HSE06@PBE predicts that HfZrO4 (space group P-4m2) (+1.6% uniaxial strain along [001]) has a calculated lowest direct bandgap of 6.381 eV.
r²SCAN+D3(BJ) predicts that HfZr2S6 (space group P-3m1) (+1.5% shear strain between [1-100] and [11-20]) has a nearest-neighbor distance averaged over all atoms of 2.547 Å, a shortest bond length from S to its first coordination sphere of 2.535 Å and a longest S–X distance (X = first-shell neighbor) of 2.565 Å.
DFT-r2SCAN gives ScCo2 (space group Fd-3m) a DOS near EF (about ±0.2 eV) of 0.928 states/eV per atom, a spin polarisation near the Fermi level of -59.09 % and a highest spin moment of any atom of 1.441 μB.
PBEsol+SOC gives CsCl-type AgZn (-0.5% strain applied along the [111] axis) a DOS near EF (about ±0.2 eV) of 0.249 states/eV per atom and an avg. Fermi velocity vF of 13.94 10⁵ m/s.
DFT-PBEsol gives La4Ti3O12 (space group R-3) (-1.5% isotropic strain within the (0001) plane) (remark: doubtful) a directionally averaged hole effective mass (harmonic mean) of 2.774 m_0.
PET-MAD-S 1.6+D3(BJ) (machine-learned potential) predicts that wurtzite GaAs (space group P63mc) has a bulk modulus K of 66 GPa. As measured, GaAs (F-43m) has a bulk modulus of 75.5 GPa (300 K, adiabatic).
DFT-PBE predicts that ordered Ge1.5Si1.5N4 (space group R3) (+2.4% isotropic strain within the (10-10) plane) (remark: doubtful) has a directionally averaged hole effective mass (harmonic mean) of 1.293 m_0 and a strain-induced change in total energy of 16.16 meV per atom.
DFT-r2SCAN predicts that ordered Ta0.5Nb0.5Sb (space group Cm) has a mean atomic volume of 21.2 Å3/atom.
BLYP gives wurtzite aluminum nitride an εs of 8.6. Experimentally, AlN (P63mc) has a static permittivity of 9.14 (wurtzite).
DFT-PBEsol gives ordered Ga0.125Al0.875N (space group Cm) a conduction-band effective mass of 0.29 m_0.
DFT-r2SCAN predicts that cubic zinc telluride has a VRH shear modulus G of 25.23 GPa, a modulus of elasticity (Hill average) of 64.74 GPa, a c11 of 71.60 GPa, a c12 of 38.84 GPa and a c44 of 33.70 GPa. In the lab, it shows a shear modulus of 23.4 GPa, a Young's modulus of 61 GPa (literature aggregate value), a C11 of 71.3 GPa (300 K), a C12 of 40.8 GPa (zincblende, 298 K) and a C44 of 31.2 GPa (300 K).
DFT-r2SCAN predicts that InBP2 (space group P-4m2) (+1.5% isotropic strain within the (001) plane) has a strain-induced change in total energy of 4.215 meV per atom and an average in-plane stress (tensile positive) of 2.549 GPa.
DFT-r2SCAN predicts that Ge4HfSnO8 (space group P2/m) has a conduction-band effective mass of 0.61 m_0.
PBE+D3(BJ) gives CdCuO2 (space group P21/m) a ΔEf of -0.74 eV per atom.
DFT-PBEsol gives Ga5P3As2 (space group Imm2) a calculated density of 4.658 g cm⁻³, a nearest-neighbor distance averaged over all atoms of 2.371 Å, an a of 3.910 Å, a b lattice parameter of 19.54 Å, a cell parameter along the c axis of 5.518 Å and a Ga-site bond length averaged over the 4 nearest neighbours of 2.393 Å.
DFT-PBE predicts that MgLiSn (space group F-43m) (remark: without LO-TO splitting) has a highest Γ-point phonon frequency of 371 1/cm.